First-principles data

NaLi2Rh3O6 (space group R-3); hybrid DFT (HSE06); calculated minimum direct band gap 3.376 eV; hole effective mass (harmonic mean over directions) 2.196 m₀
IrAlF6 (space group R-3); SevenNet-0 (machine-learned potential); V/N 12 A^3/atom
CuCa₃N₂O (space group P4/mmm); DFT (PBEsol); minimum optical phonon frequency ω_min at the Γ point (imaginary modes negative) 134.4 cm⁻¹
MnCoPd2Pt8 (space group I4mm); hybrid DFT (HSE06); calculated Eg 0.0 eV
YKO₂ (space group P6₃/mmc), at 10 GPa; DFT (r2SCAN); K0 132 GPa
SnSb₃ (space group R-3m); SevenNet-0 (machine-learned potential); V/N 32 A^3/atom
BS (space group P-3m1); revPBE0; calculated Eg 3.9 eV [experiment: BS (rhombohedral layered r-BS, R-3m): band gap = 3.1 eV (powder, 300 K, UV-visible absorption spectroscopy)]
MgLi₂I₄ (space group Imma); DFT (r2SCAN); V/N 30 A^3/atom
Ni₆MgAs₄ (space group P-6m2); PET-OMat-S (machine-learned potential) (remark: without LO-TO splitting); top zone-centre optical mode 279 cm⁻¹
SnIn₂Cu₄Ca (space group R-3m); DFT (r2SCAN); K0 58 GPa
Ag₂V₃ (space group I4/mmm), on the lattice of Ti3Ag2; DFT (PBEsol); K0 70 GPa
Ta₂Se (space group C2/m); MACE-MPA-0 (machine-learned potential); V/N 19 A^3/atom [experiment: Ta2Se (P4/nmm): volume = 18.67 Å³/atom (diffraction)]
Sr₄PSbICl (space group P1); DFT (r2SCAN); density ρ 3.844 g/cm^3; mean NN distance 3.099 angstrom; length of lattice vector a 9.322 angstrom; lattice parameter b 9.353 angstrom; unit-cell edge length c 10.46 angstrom
GdSb₂O₄Cl (space group P4/mmm); hybrid DFT (HSE06); highest spin magnetic moment among all atomic sites 6.839 μB
NpN2 (space group Fm-3m); hybrid DFT (HSE06) (remark: doubtful); GH 54.21 GPa; Young's modulus (Voigt–Reuss–Hill average) 147.5 GPa; C11 391.7 GPa; C12 67.88 GPa; C44 20.42 GPa; Hill-averaged Poisson ratio 0.360
AlScGa₄Y₂N₈ (space group Amm2); DFT (PBEsol); calculated Eg 1.4 eV